Formula  Space group  System  Functional  Remark  Result  measured
chalcopyrite CdGeAs2  I-42d  -  DFT-HSE06  -  calculated minimum direct energy gap 0.52 eV  band gap 0.53 eV (0 K)
C15 Co2Ti  -  -  DFT-r2SCAN  -  max. atomic moment 1.54 μB; magnetisation μ_0M 0.64 T; absolute spin polarisation at the Fermi level 18 %  -
hafnium titanate  P2_12_12  -  DFT-r2SCAN  -  formation energy from the elements -3.5 eV atom⁻¹  HfTiO4 (orthorhombic alpha-PbO2 type, disordered, Pbcn): formation enthalpy -2034 kJ/mol (powder, 298 K, oxide-melt solution calorimetry with tabulated oxide enthalpies)
Pb2Cu(PO4)2  P-1  temperature: 300  r2SCAN+U  -  4-phonon to total scattering rate ratio τ_4ph⁻¹/τ_tot⁻¹ for heat-carrying modes (phonon BTE, r2SCAN+U, 300 K) 26.1 %; phonon mean free path at 50% cumulative lattice thermal conductivity at room temperature (BTE, r2SCAN+U) 5.8 nm  -
Ga3SiSr2  P-6m2  -  DFT-r2SCAN  -  total magnetic moment per atom 0.0 Bohr magnetons per atom  -
Nb2Ni4O9  P-3c1  (10-11) face  r2SCAN+U  -  surface energy 1.2 J m⁻²  -
AlCu2InO4  P-3m1  -  DFT-r2SCAN  -  K_0 158 GPa  -
Ba4O5Sr  I4/m  -  DFT-HSE06  -  calculated minimum direct energy gap 3.44 eV; calculated E_gap with SO coupling 3.41 eV  -
Mg6S5Se  C2/m  -  DFT-HSE06  -  calculated VBM–CBM gap 3.5 eV  -
stannite CuGaSe4Zn2  -  gap: HSE06, wavelength: 193, period: 100, width: 30, height: 250  Meep, on r2SCAN with the gap of HSE06  -  WGP ER (λ = 193 nm) 52.1 dB; TM transmittance of the wire-grid polarizer at 193 nm 8 %  -
AlMoZr  Amm2  -  DFT-r2SCAN  -  K_0 152 GPa  -
La5Ni6In11  Cmmm  -  DFT-r2SCAN  -  formation energy from the elements -0.5 eV atom⁻¹  -
C3Hf2Sc  P-3m1  (10-12) face  DFT-r2SCAN  -  surface energy 1.8 J m⁻²  -
Zr5Pt3  P63/mcm  -  DFT-r2SCAN  -  atomic volume 20 Å³ per atom  -
HfN2Zr  R-3m  -  r2SCAN, from the Fermi surface  -  ⟨ħω_p⟩ 7.79 eV  -
CrB-type tantalum monoboride  -  -  DFT-r2SCAN  -  K_0 301 GPa  bulk modulus 302 GPa (compression measurement)
Ba5Bi2O2  P4/mmm  -  DFT-r2SCAN  -  electronic contribution to the dielectric constant from r2SCAN 8.39  -
As2O2Sr2Zn3  I4/mmm  -  DFT-HSE06  -  HSE06 hole complexity factor 1.9; HSE06 hole effective mass along the lightest direction 0.35 mₑ; HSE06-calculated hole mass m_h along the highest-mass direction 10.14 mₑ; minimum vertical separation between the two highest valence bands near the VBM (HSE06) 0.17 eV; assured HSE06 complexity factor for holes 1.9; assured m*_DOS,h (HSE06) 0.78 mₑ  -
CuF4Pd  P2_1/c  -  DFT-r2SCAN  -  density 5.21 g/cc; decomposition energy ΔE_d (compound minus competing phases) 57 meV/atom; atomisation energy per atom 3.48 eV atom⁻¹  -
Sr3CaO4  Pm-3m  -  r2SCANh  -  calculated minimum direct energy gap 4.66 eV; calculated E_gap with SO coupling 4.63 eV; density 4.66 g/cc; decomposition energy ΔE_d (compound minus competing phases) 37 meV/atom  -
W5Si3  I4/mcm  (321) surface  DFT-r2SCAN  -  surface energy 2.6 J m⁻²  -
C2TaZr  R-3m  -  r2SCAN, for the best-conducting or the mean polarisation  above a zero of ε1 at 1.88 eV that is too damped to count  E_pl of the lowest plasmon mode (best-conducting or average polarization) 17.62 eV  -
PtSiTh  P-6m2  (10-12) face  DFT-r2SCAN  -  surface energy 1.5 J m⁻²  -
F8Mg3Na2  Cmcm  -  r2SCAN+rVV10  -  density 3.04 g/cc; decomposition energy ΔE_d (compound minus competing phases) 58 meV/atom; atomisation energy per atom 4.70 eV atom⁻¹  -
C5Ni2Th4  Pmmm  (1 1 0) face, spin-unpolarized  DFT-r2SCAN  -  WF 2.7 eV  -
defect chalcopyrite zinc aluminum telluride  -  -  r2SCANh  -  total magnetic moment per atom 0.0 Bohr magnetons per atom  -
BaCaCoN2  C2/m  temperature: 300, mass of: Ba, mass: 87.6  Boltzmann equation in r2SCAN, with Ba's mass set to 87.6  -  average phonon linewidth-to-frequency ratio at room temperature from the r2SCAN Boltzmann transport equation with the mass of one element modified 2.16 %; coherence fraction κ_C/(κ_P + κ_C) at room temperature from r2SCAN BTE calculations with one element's mass modified 2.72 %; 4-phonon to total scattering rate ratio τ_4ph⁻¹/τ_tot⁻¹ for heat-carrying modes with one element's mass rescaled (phonon BTE, r2SCAN, 300 K) 5.6 %; κ-weighted median phonon MFP at room temperature with mass substitution on one element (Boltzmann transport, r2SCAN meta-GGA) 32.8 nm  -
Hf4N4Ti  I4/m  -  r2SCAN, from the Fermi surface  -  ⟨ħω_p⟩ 3.62 eV  -
BMg2N3Zn  P6_3/mmc  -  AMSET without the carriers' screening of phonons (r2SCAN's bands fitted to HSE06's, with spin-orbit coupling)  -  relative contribution of polar optical phonons to hole scattering in the pure crystal at 600 K 95 %; AMSET peak σS² along the most favorable axis divided by σS² along the least favorable axis at equal p-type doping and 600 K 1000; (S²σ)_max for hole doping along the highest-PF axis (AMSET, T = 600 K) 10.3 μW/(cm K²); σ (p = 10¹⁹ cm⁻³, 600 K, AMSET) 11 S/cm; μ_p from AMSET at 600 K and 10¹⁹ holes/cm³ 7 cm²/Vs  -
AsInSe  Pnma  -  AMSET (on r2SCAN's bands)  -  μ_e in the photodiode 274.5 cm²/Vs; μ_h (photodiode) 61.7 cm²/Vs  -
In3Se2  R-3m  -  DFT-r2SCAN  -  density 6.18 g/cc; decomposition energy ΔE_d (compound minus competing phases) 59 meV/atom; atomisation energy per atom 2.94 eV atom⁻¹; density of states at the Fermi energy 0.23 per eV per atom  -
CaCoN  P4_2/mmc  -  DFT-r2SCAN  without scattering by spins  lattice thermal conductivity κ_a at room temperature from r2SCAN BTE calculations 29.17 W/mK; b-axis κ_l at room temperature obtained by solving the BTE with the r²SCAN functional 29.17 W/mK; lattice thermal conductivity κ_L in the c direction at room temperature from the phonon BTE with the r2SCAN functional 7.48 W/mK; isotope-pure κ_ph at room temperature, averaged over directions (BTE, r2SCAN) 22.24 W/mK; κ_L along the highest-κ direction at room temperature (r2SCAN, BTE) 29.17 W/mK  -